| Compound | Symmetry | Case | Functional | Remark | Mean atomic volume [Å^3/atom] | experiment |
|---|---|---|---|---|---|---|
| HfZr2Rh3 | Immm | -1.5% biaxial strain in the (001) plane | OFR2 | - | 17.3 | - |
| FeCo2Al | P4/mmm | - | MACE-MPA-0 (machine-learned potential) | - | 11.7 | - |
| Ga2AlBP3Sb | P3m1 | +0.75% biaxial strain in the (0001) plane | PET-MAD-S 1.6 (machine-learned potential) | - | 20.2 | - |
| TaNb2MoC4 | Cm | - | r2SCAN | - | 11.0 | - |
| C30H15IN9 | P1 | - | vdW-DF2 | - | 12.5 | volume = 12.37 Å³/atom (298 K, diffraction) |
| Zr4NiGe | P4/mcc | at 6 GPa | r2SCAN | - | 18.5 | - |
| SnSeO5 | C2/c | at 6 GPa | r2SCAN | - | 13.2 | - |
| Zn3InAlSe6 | R3 | - | r2SCAN | - | 24.8 | - |
| Li3TeS3F | R3m | - | SevenNet-l3i5 (machine-learned potential) | - | 21.8 | - |
| RbKAgP | P21/m | - | PBEsol | - | 28.8 | - |
| PdPtSi2 | P4mm | +1% uniaxial strain along [100] | PET-OMat-S (machine-learned potential) | - | 14.7 | - |
| Ag12Sn3Au | Fmm2 | - | HSE06 | - | 18.7 | - |
| Ag8In3Sn | R3m | +1% uniaxial strain along [0001] | r2SCAN | - | 20.2 | - |
| Ti3STe5 | P3m1 | +1% biaxial strain in the (0001) plane | r²SCAN+D3(BJ) | - | 26.2 | - |
| In2B3AsSb4 | R3m | - | PET-OMat-S (machine-learned potential) | - | 23.3 | - |
| Pb2ZnSnS4 | Pmm2 | - | r2SCAN | - | 24.2 | - |
| Mg3Ga2P4 | C2/c | at 6 GPa | r2SCAN | - | 18.3 | - |
| Ru3Co2Rh3 | Pmm2 | at 5 GPa | BEEF-vdW | doubtful | 13.1 | - |
| MnFeNi6 | P4/mmm | at 4 GPa | PBEsol | - | 10.5 | - |
| Sc4NiAu2Ga | R-3m | - | SG4 | - | 18.0 | - |
| In6GaAlN8 | P3m1 | +2.4% biaxial strain in the (0001) plane | PBEsol | - | 14.6 | - |
| C7H7FO4 | P-1 | - | HSE06+D3 | - | 9.6 | - |
| HfZrB4 | P6/mmm | - | PBEsol | - | 9.9 | - |
| TlVF8 | Amm2 | +1% uniaxial strain along [001] | CHGNet 0.3.0+D3(BJ) (machine-learned potential) | - | 13.9 | - |